Computed values

An isolated sheet of Ge2Bi2S5 was studied in LDA, where its computed electronic band gap equals 0.7 eV.
Within MACE-MPA-0 (machine-learned potential), VNb9 intermetallic (P4/mmm, no. 123) is found to have an atomic volume of 18 Å³ per atom.
CaCoCuSi2 (I-4m2) was studied in SevenNet-0 (machine-learned potential), where its B_0 equals 107 GPa.
Within MS1, titanium tantalum silicide (Ti3Ta3Si4) (Amm2, no. 38) is found to have an atomic volume of 15 Å³ per atom.
Within LDA, nickel niobium sulfide (Ni3Nb2S8) (P-3m1, no. 164) (remark: not the ground state) is found to have an average DOS within approximately ±0.4 eV of the Fermi level of 0.808 states/eV per atom and a highest spin moment of any atom of 0.001 Bohr magnetons.
Within r²SCAN, Ti3MoAl2 intermetallic (Cmmm, no. 65) (+1.5% equibiaxial strain in (100)) is found to have an a-axis length of 4.486 Å, a cell parameter along the b axis of 13.78 Å, a cell length c of 6.333 Å, a volumetric mass density of 4.980 g/cm³, a nearest-neighbor distance averaged over all atoms of 2.723 Å and a minimum first-shell distance around Mo of 2.701 Å.
Experiment gives PdSi (Pnma) a volume of 14.51 Å³/atom (diffraction). Within HISS, palladium silicide (PdSi) (F-43m, no. 216) is found to have an atomic volume of 20 Å³ per atom.
Pb2ZnSTe2 (I4/mmm, no. 139) was studied in PBEsol, where its E_form equals -0.3 eV atom⁻¹.
Within PET-OMat-S (machine-learned potential), CoPtPb8 intermetallic (C222, no. 21) is found to have an atomic volume of 28 Å³ per atom.
MnFeSn intermetallic (Pnma, no. 62) was studied in PBEsol+DMFT, where its largest lasting magnetic moment of any d shell in the paramagnetic regime equals 2.892 Bohr magnetons and its largest instantaneous d-shell magnetic moment equals 3.197 Bohr magnetons.
As measured, BaS (Fm-3m) has a volume of 32.58 Å³/atom (diffraction). barium sulfide (BaS) (P6_3/mmc, no. 194) was studied in PBEsol, where its atomic volume equals 31 Å³ per atom.
NbMo3S2Se6 (P-6m2) was studied in r2SCAN+D3(BJ), where its computed electronic band gap equals 0.0 eV.
Within HISS, platinum nickel silicide (Pt2NiSi3) (R3m, no. 160) is found to have a computed electronic band gap of 0.0 eV.
Within HSE06+D3(BJ), lithium hafnium bromide (Li2HfBr6) (P-31m, no. 162) (remark: doubtful) is found to have an average electron effective mass of 2.10 m_e.
Within GAM, CdGa7 intermetallic (Fm-3m, no. 225) is found to have a VRH Poisson's ratio of 0.314.
LaNi2SiN (Cmcm, no. 63) was studied in PBEsol+DMFT, where its largest lasting magnetic moment of any d shell in the paramagnetic regime equals 0.037 Bohr magnetons, its largest instantaneous d-shell magnetic moment equals 0.965 Bohr magnetons and its QP mass enhancement equals 1.163.
barium gallium aluminum germanide (Ba2Ga3Al4Ge) (P-4m2, no. 115) was studied in r²SCAN, where its E_form equals -0.4 eV atom⁻¹.
GeSi6C (Amm2) (-1.5% uniaxial strain along [001]) was studied in r²SCAN, where its average DOS within approximately ±0.2 eV of the Fermi level equals 0.076 states/eV per atom, its elastic strain energy equals 1.860 meV/atom and its σ_uniaxial (tensile > 0) equals -2.097 GPa.
Within PBEsol, iridium cobalt silicide (IrCoSi4) (R-3m, no. 166) is found to have an average DOS within approximately ±0.4 eV of the Fermi level of 0.346 states/eV per atom.
Within SevenNet-l3i5 (machine-learned potential), Fe6CoPt2Ni (P4mm) is found to have a lowest zone-center optical phonon frequency (negative if imaginary) of 44.53 cm-1.
ordered LuIn0.5Ga0.5 (P4/mmm, no. 123) was studied in PBEsol, where its atomic volume equals 22 Å³ per atom.
Within SevenNet-0 (machine-learned potential), FeIrMnGa intermetallic (F-43m, no. 216) is found to have a shear modulus (VRH average) of 17.15 GPa, an aggregate Young's modulus Y (VRH) of 49.86 GPa, a C11 of 180.5 GPa, a C12 of 180.1 GPa, a C44 of 56.19 GPa and a VRH Poisson's ratio of 0.454.
AlPd3 intermetallic (Pm-3m, no. 221) was studied in r²SCAN, where its volumetric mass density equals 9.883 g/cm³, its nearest-neighbor distance averaged over all atoms equals 2.740 Å, its a-axis length equals 3.875 Å and its average distance from the Al site to its 12 nearest neighbors equals 2.740 Å.
CH2N4 (P1, no. 1) was studied in GAM, where its average electron effective mass equals 2.04 m_e.
As measured, CoPd (alloy, Fm-3m) at ambient pressure has a saturation moment per atom of 1.165 μB (magnetic induction). Within LDA, CoPd intermetallic (R-3m, no. 166) (under an applied pressure of 10 GPa) is found to have a net spin moment of 1.0 Bohr magnetons per atom.
Fe5Pb intermetallic (P-3m1, no. 164) was studied in LDA+SOC, where its average DOS within approximately ±0.2 eV of the Fermi level equals 0.776 states/eV per atom, its highest spin moment of any atom equals 2.446 Bohr magnetons and its maximum on-site orbital magnetic moment (absolute value) equals 0.085 Bohr magnetons.
TiNi2Ga (P4/mmm) (-0.8% biaxial strain in the (001) plane) was studied in optB86b-vdW, where its computed electronic band gap equals 0.0 eV.
Within MS1, Y3Fe2B2N3 (I4/mmm, no. 139) (ferromagnetic) (remark: doubtful: it includes the strain energy of another functional's geometry) is found to have an E_form of -1.2 eV atom⁻¹.
Within r²SCAN, yttrium scandium oxide (Y3ScO6) (R3, no. 146) (ε_[0001] = +1.6%, uniaxial) is found to have an elastic strain energy of 1.622 meV/atom and a σ_uniaxial (tensile > 0) of 2.371 GPa.
C6H18Cl4P2Si (P21/c) (at 2 GPa) was studied in HSE06+D3, where its d_max from H to its first coordination shell equals 1.090 Å and its volumetric strain equals -10.73 %.
HgCdSeTe (R3m) was studied in PBEsol0, where its computed electronic band gap equals 0.6 eV.
Within r2SCAN+D3(BJ), GeBi6Te10 (R-3m, no. 166) (-2.4% equibiaxial strain in (0001)) is found to have a computed electronic band gap of 0.9 eV.